DFT results

PET-OMAD-S (machine-learned potential) run on Au2Al3Ga [#224] finished: atomic volume = 18 Å³ per atom
PBEsol run on rock-salt TiN, at a pressure of 3 GPa finished: atomic volume = 9 Å³ per atom [experiment: TiN (Fm-3m) at ambient pressure: volume 9.51 Å³/atom (diffraction)]
LDA run on Mg2Si [Fm-3m] finished: atomic volume = 21 Å³ per atom [experiment: volume 21.22 Å³/atom (diffraction)]
PET-OMAD-S (machine-learned potential) run on half-Heusler HfPtGe finished: atomic volume = 19 Å³ per atom
PBE run on cubic BaSnO3 [Pm-3m], at 5 GPa finished: atomic volume = 14 Å³ per atom [experiment: BaSnO3 (Pm-3m) at ambient pressure: volume 13.87 Å³/atom (diffraction)]
PBE+SOC run on W2Mo [#139] finished: atomic volume = 16 Å³ per atom
r²SCAN run on rock-salt YAs [#225] finished: atomic volume = 25 Å³ per atom [experiment: volume 24.21 Å³/atom (diffraction)]
PET-OMat-S+D3(BJ) (machine-learned potential) run on Al2AsP [P-4m2], 2 + 2 superlattice finished: atomic volume = 21 Å³ per atom